RbAlO2 [Fd-3m], -1.5% biaxial strain parallel to (110) / PET-OMAD-S (machine-learned potential) / average volume per atom: 16.0 Å^3/atom [measured: unstrained RbAlO2 (Fd-3m): volume 15.47 Å³/atom (diffraction)]